With r2SCAN+rVV10, we obtain for tetragonal Sr3Sc2O5Te (#123) a holes' distance to the next band at their edge of 1.43 eV, an electrons' least distance to the next band, among the states near their edge of 0.20 eV, a holes' least distance to the next band, among the states near their edge of 0.90 eV, a distance from the electrons' edge to the other spin's of 0.00 eV, a distance from the holes' edge to the other spin's of 0.00 eV and a mean mass of the heavier carrier of 0.68 mₑ.
With DFT (r2SCAN), we obtain for tetragonal LiMgIn (#107) an energy of formation of -0.2 eV/atom.
With a fit to the RPA's screening (on r2SCAN's bands), we obtain for tetragonal CuZnPS4 (#82) an inverse range of the screening of 1.27 Å⁻¹.
With rev-vdW-DF2, we obtain for GeCl4 (P-43m) a volume of 30 Å³/atom. In the lab, GeCl4 (P21/c) shows a volume of 29.76 Å³/atom (193 K, diffraction).
Calculations on orthorhombic CsScBrCl2 (#63) with r2SCAN+rVV10, from the optical spectrum yield a plasma energy of the free electrons of 2.10 eV.
Calculations on monoclinic NaAuTe2 (#14) with r2SCAN+rVV10 yield a theoretical band gap of 0.0 eV.
With r2SCAN+rVV10, we obtain for cubic CuTe (#216) an energy of formation of 0.0 eV/atom. In the lab, CuTe (Pmmn) shows a formation enthalpy of -23.6 kJ/mol (powder, 298 K, emf).
With hybrid DFT (HSE06), we obtain for AgAuAl2Se4 (I-4) a theoretical band gap of 1.7 eV.
With r2SCAN+rVV10, we obtain for CdGaAlTe4 (I-4) a mean electron mass of 0.34 m_e.
Calculations on tetragonal CaCu2H4 (#123) with DFT (r2SCAN) yield a density of 3.50 g/cm³, a cohesive energy of 2.86 eV/atom and a states at Fermi level of 0.067 per eV per atom.
Calculations on tetragonal La2ThBe3Si3 (#109) with r2SCAN+rVV10 yield an energy of formation of -0.6 eV/atom.
Calculations on trigonal YTh2Sb2Te (#156) with DFT (r2SCAN) yield a net moment of 0.0 μB/atom.